DFT results

DFT (LDA) gives C54 titanium disilicide (uniaxial strain ε = +1.5% along [010]) a volume of 13.7 Å³ per atom. Experiment gives unstrained TiSi2 (Fddd) a volume of 14.14 Å³/atom (diffraction).
DFT (r2SCAN) gives CoCuAl2 [Fm-3m] a volume of 12.0 Å³ per atom.
hybrid DFT (HSE06) gives TeS3 [R-3c] a calculated band gap of 0.00 eV.
HSE06@PBE gives barium dibromide [Pnma] (at the lattice parameters of BaCl2) a calculated smallest direct gap of 4.965 eV.
DFT-PBEsol gives silver(I) perrhenate [I41/a] a volume of 13.5 Å³ per atom. Experimentally, it has a volume of 14.18 Å³/atom (297 K, diffraction).
DFT-PBE gives W2Ti [I4/mmm] a formation energy of -0.04 eV per atom.
DFT-PBEsol gives Al2GaInN4 [I-42m] (remark: without LO-TO splitting) a highest zone-center phonon of 658 cm⁻¹.
HSE06@PBE gives CaAs2O6 [P-31m] (on the lattice of CaSb2O6) a calculated band gap of 3.10 eV.
vdW-DF predicts that cubic barium difluoride (uniaxial strain ε = +1.2% along [001]) has a calculated smallest direct gap of 6.598 eV. As measured, unstrained BaF2 (Fm-3m) has a smallest direct gap of 11.0 eV (far-UV reflectance).
DFT-PBEsol predicts that B2 AgMg has an elastic constant C44 of 56.04 GPa, a Poisson's ratio (Hill average) of 0.310, a longitudinal speed of sound in a polycrystal of 4.315 km/s, a transverse speed of sound in a polycrystal of 2.265 km/s and an elastic Debye temperature of 289.5 K. In experiments on it, the C44 is 47.55 GPa (beta', single crystal, 300 K).
DFT-PBEsol gives Hg4Se3S [P-43m] a bulk modulus of 53 GPa.
DFT (r2SCAN) predicts that VTa2N3 [P-6] has a volume of 10.7 Å³ per atom.
DFT (r2SCAN) gives wurtzite cadmium monosulfide [P63mc] (at a pressure of 3 GPa) a hole mass (harmonic mean over directions) of 0.385 m_e. As measured, CdS (P63mc) at ambient pressure has a hole mass of 0.8 m_e (300 K).
DFT-PBEsol predicts that cubic perovskite potassium vanadium trifluoride (remark: not the ground state; doubtful) has a largest spin moment on one atom of 2.651 μB.
DFT-PBEsol predicts that Mo2Ta [I4/mmm] has a density of states within about 0.2 eV of the Fermi level of 0.429 states/eV per atom, a mean Fermi velocity of 7.964 10⁵ m/s, a Drude plasma energy (mean over directions) of 7.183 eV, a Drude plasma energy (in the basal plane) of 7.395 eV, a Drude plasma energy (along c) of 6.739 eV and a resistivity times mean free path, ρλ (mean over directions) of 8.675 10⁻¹⁶ Ω m².
DFT-PBEsol predicts that ZnMgTe2 [P-4m2] (under biaxial strain of -4.5% in the (001) plane) has a lattice constant a of 4.200 Å, a lattice constant c of 6.641 Å, a density of 4.889 g/cm³, a mean distance to the nearest neighbour of 2.645 Å, a shortest distance from Mg to its first shell of neighbours of 2.745 Å and a longest distance from Mg to its first shell of neighbours of 2.745 Å.